DFT results

## tetragonal LiB3 in I-4m2
G0W0@r²SCAN (without spin-orbit coupling, for such light atoms) results
calculated minimum direct band gap (G0W0+SOC): 1.49 eV
lowest direct bandgap relative to the fundamental bandgap (one-shot GW with spin-orbit interaction): 0.08 eV

## monoclinic FeNiP4 in P2_1
GGA-PBE results
mean atomic volume: 13.4 Å³/atom

## orthorhombic TiWO2F6 in Amm2
r²SCAN+rVV10 results
mean atomic volume: 12.2 Å³/atom

## rhombohedral Sc2B3 in R-3m
r2SCAN meta-GGA results
formation enthalpy: -0.80 eV/atom

## orthorhombic TaCoSi in Pnma
r²SCAN+rVV10 results
density ρ: 11.45 g/cc
formation energy with respect to competing phases: -119 meV atom⁻¹
energy of cohesion: 6.74 eV/atom
DOS at E_F: 0.22 per eV per atom

## cubic strontium chloride
r²SCAN+rVV10 results
magnetic moment per atom: 0.00 μB/atom

## GeS2 in P42/nmc
r²SCAN+rVV10 with independent particles and HSE06's gap, where absorption reaches 1 per μm results
remark: by direct transitions alone, 0.33 eV above the indirect gap
photon energy at which the absorption coefficient reaches 1 μm⁻¹: 2.59 eV

## tetragonal Cs2BaH4 in P4_2/ncm
DD-r²SCANH with spin-orbit coupling results
calculated E_g: 4.88 eV

## orthorhombic CsHBr2 in Cmce
r²SCAN+rVV10 results
density ρ: 3.37 g/cc
formation energy with respect to competing phases: 28 meV atom⁻¹
energy of cohesion: 2.68 eV/atom

## HfSn2S6 in P-3m1
r²SCAN+rVV10 results
density ρ: 4.91 g/cc
formation energy with respect to competing phases: 0 meV atom⁻¹
energy of cohesion: 4.51 eV/atom

## Rb3NbO4 in Pmn21
r2SCAN meta-GGA results
formation enthalpy: -2.34 eV/atom

## tetragonal TlAcTe2 in I4_1/amd
r²SCAN+rVV10 results
static relative permittivity: 18.1

## cubic dicobalt phosphide (Co2P) in Fm-3m
r2SCAN meta-GGA results
phonon-limited resistivity at 300 K along the most conductive direction (r2SCAN): 4.59 micro-ohm cm
maximum-to-minimum directional resistivity ratio from the r²SCAN functional: 1
Ziman resistivity ρ_e-ph at T = 77 K: 0.41 micro-ohm cm
r2SCAN phonon-limited TCR at 300 K: 0.41 % per K
electron transport lifetime τ_tr at 300 K (Drude model, r2SCAN): 30.0 fs
r2SCAN plasma frequency: 5.96 eV

## tetragonal TiNiH in P4/mmm
r2SCAN meta-GGA results
density ρ: 6.23 g/cc
formation energy with respect to competing phases: 129 meV atom⁻¹
energy of cohesion: 4.26 eV/atom
DOS at E_F: 0.46 per eV per atom

## rhombohedral zinc orthotellurate (Zn3TeO6) in R3
r2SCAN meta-GGA results
mean atomic volume: 10.7 Å³/atom
lab value: Zn3TeO6 (C2/c): volume 11.32 Å³/atom (293 K, diffraction)

## orthorhombic SrAgAsO4 in Cmcm
r2SCAN meta-GGA results
electron band mass: 0.39 m_0

## tetragonal BaMn2Bi2 in I4/mmm
r²SCAN, averaged at 300 K results
mean hole effective mass m_h*: 0.59 m_0

## rhombohedral Ra4AuHg2Tl in R-3m
r2SCAN meta-GGA results
lowest zone-centre optical mode frequency: 33 cm^-1
frequency of the highest optical mode at q = 0 neglecting LO–TO splitting: 69 cm^-1

## CsBe2Cl5 in P31m
r2SCAN meta-GGA results
optical dielectric constant: 2.73

## orthorhombic AsSeI in Pnma
HSE06 hybrid DFT results
calculated E_g: 1.60 eV

## cubic LiScIn2F6 in Fm-3m
the Bethe-Salpeter equation (on r²SCAN's bands) results
BSE-calculated electron–hole binding energy of the lowest-lying spin-singlet exciton: 0.435 eV
first bright exciton energy above S_1: 156 meV
splitting between the lowest singlet and the first non-dark singlet: 156 meV
total oscillator strength of the first bright excitonic transition: 9.48 per nm³
polarization-maximized oscillator strength of the lowest bright excitonic transition: 9.5 per nm³

## rhombohedral Y2ZnN2S in R-3m
r2SCAN meta-GGA results
Debye velocity v_D: 3.29 km/s
maximum sound velocity over all directions: 7.05 km/s
min. single-crystal sound speed (all directions): 2.12 km/s
polycrystalline specific acoustic impedance ρv_L: 27.6 MRayl
Cahill–Watson–Pohl κ_L,min at T = 300 K: 0.85 W/m-K

## hexagonal KYO2 in P6_3/mmc
G0W0@r²SCAN results
offset of the lowest direct bandgap above the fundamental bandgap in one-shot GW before excitonic corrections: 0.00 eV

## SmH3 in I4/mmm, temperature: 600, doping: 20
r2SCAN meta-GGA results
n-type conductivity mass at 600 K and a doping level of 10²⁰ cm⁻³: 0.24 m_0
complexity factor (n-type, 10²⁰ carriers/cm³, 600 K): 10.1
(S²σ)_max for electron doping along the highest-PF axis (CRTA, τ = 10 fs, T = 600 K): 89.4 μW/(cm K²)
p-type conductivity mass at 600 K and a doping level of 10²⁰ cm⁻³: 0.56 m_0
p-type Fermi surface complexity factor N_v*K* at 10²⁰ cm⁻³ and 600 K: 3.2
maximum p-type power factor along the best axis at 600 K (τ = 10 fs): 43.4 μW/(cm K²)

## tetragonal CsCu2S2 in P4/mbm
r²SCAN+rVV10 results
calculated E_g: 0.00 eV

## orthorhombic HTeO2F in P2_12_12_1
r²SCAN+D4 results
formation energy with respect to competing phases: 8 meV atom⁻¹

## monoclinic lithium hypophosphite (LiH2PO2) in C2/m
r²SCAN+D4 results
electron DOS mass: 1.99 m_0
smallest vertical gap to the next band up among states near the conduction band edge: 0.15 eV
electron effective mass in the lightest direction: 0.52 m_0
heaviest principal electron mass: 2.69 m_0
CB to CB+1 separation ΔE at the CBM k-point: 1.14 eV
hole density-of-states effective mass: 6.40 m_0

## tetragonal MoGeSi in P4/nmm
phonons alone in PBEsol, at 300 K results
electronic mean free path ℓ at T = 300 K: 29.1 nm

## orthorhombic Ti3Ru2CuSb3 in Imm2
r2SCAN meta-GGA results
density ρ: 7.60 g/cc
formation energy with respect to competing phases: -23 meV atom⁻¹
energy of cohesion: 4.81 eV/atom

## triclinic GaN5S5Cl4 in P1
the Bethe-Salpeter equation (on r²SCAN's bands) results
BSE-calculated electron–hole binding energy of the lowest-lying spin-singlet exciton: 1.018 eV
first bright exciton energy above S_1: 342 meV
total oscillator strength of the first bright excitonic transition: 1.86 per nm³
polarization-maximized oscillator strength of the lowest bright excitonic transition: 5.6 per nm³
lowest-exciton singlet-triplet energy gap ΔE_ST: 732.4 meV

## LaCd2SbO6 in R3
PBE0 results
calculated E_g: 3.99 eV

## PbWO4 in I41/amd
r2SCAN meta-GGA results
density ρ: 7.26 g/cc
formation energy with respect to competing phases: 53 meV atom⁻¹
energy of cohesion: 5.72 eV/atom
lab value: PbWO4 (I41/a): density 8.24 g/cm³